First-principles data

TiCaGe₂O₇ in No. 5 / MACE-MPA-0 (machine-learned potential) / formation energy from the elements -2.50 eV atom⁻¹
C₈H₁₀INO in No. 2 / SevenNet-0+D3(BJ) (machine-learned potential) / GH 6.66 GPa / polycrystalline Young's modulus (Hill) 17.29 GPa / Hill-averaged Poisson ratio 0.298
Sn₂InNi₅ in No. 160, at 2 gigapascals / GGA-PBEsol / N(E) within ~0.2 eV of EF 0.593 states/eV per atom
PdK₂F₃Br in No. 38 / rMGGAC / theoretical minimum direct band gap 1.794 eV
CsK2Cr3Te6 in C2/m, spins ferromagnetic / GGA-PBEsol / magnetization M 0.75 μB/atom
LuF3 in Pm-3m, -1.2% uniaxial strain along [001] / GGA-PBEsol / static dielectric constant ε0 6.8 [experiment: unstrained LuF3 (Pnma): static permittivity 9.093 (along a, 295 K, polarized infrared reflectance)]
Y₆AsP₄Bi in No. 12 / LDA / N(E) within ~0.4 eV of EF 0.159 states/eV per atom
NbSiSe in P4/nmm, -1.6% biaxial strain in the (001) plane / rSCAN / theoretical electronic band gap 0.00 eV
In3BP4 in Imm2 / r²SCAN / volume per atom 22.9 Å³/atom
GeSe₂ in No. 92 / r²SCAN / threshold energy for strong absorption (10 per micrometer) 2.137 eV / optical reflectance for 589 nm light 34.04 % / 589 nm refractive index 3.764 / 193 nm refractive index 2.006 / k (193 nm) 1.787 [experiment: GeSe2 (phase not stated): refractive index 2.83 (at 589 nm, middle principal value)]
Li₂MgSiSe₄ in No. 121 / GGA-PBEsol / formation energy from the elements -0.95 eV atom⁻¹
CrCsTe₂ in No. 160, +0.5% (0001) biaxial strain / GGA-PBEsol / theoretical electronic band gap 0.61 eV
Li2CrI4 in C2/m / GGA-PBEsol / volume per atom 28.5 Å³/atom
Zn₃Be₂S₃Te₂ in No. 160 / r²SCAN / volume per atom 21.0 Å³/atom
MnSc₃Mg₂S₈ in No. 166, at 1 gigapascals / rMS-RPBEl / theoretical electronic band gap 0.00 eV
BaCaF2 in R-3m / LDA / formation energy from the elements -3.29 eV atom⁻¹
Lu₂SeO₅ in No. 39 / HSE06+D3(BJ) / theoretical minimum direct band gap 4.702 eV
MnFe14Co in Cmmm, +0.5% uniaxial strain along [100] / GGA-PBEsol / magnetization M 2.06 μB/atom
CdK₂SiTe₄ in No. 121, +3% equibiaxial strain in (110), other strain components zero / PET-MAD-S 1.6 (machine-learned potential) / energy difference ΔE with respect to the unstrained lattice 9.367 meV per atom / mean biaxial stress (tension positive) 1.392 GPa
ZrTi6Sn4 in R-3m, -2% biaxial strain in the (0001) plane / r²SCAN / volume per atom 18.7 Å³/atom
C₇H₅Br₂NO₂ in No. 2, under uniaxial strain of -3% in the [001] direction / r2SCAN+D3(BJ) / longest Br–neighbour distance in the first coordination sphere 1.897 Å
Ga₈RuU₂ in No. 123, under uniaxial strain of +2.4% in the [001] direction / HSE (remark: not the ground state; doubtful) / magnetization M 0.50 μB/atom
TiZr₃O₈ in No. 215 / LAK / formation energy from the elements -3.70 eV atom⁻¹
MoVSeTe3 in P3m1 / LDA (remark: doubtful: it includes the strain energy of another functional's geometry) / formation energy from the elements -0.33 eV atom⁻¹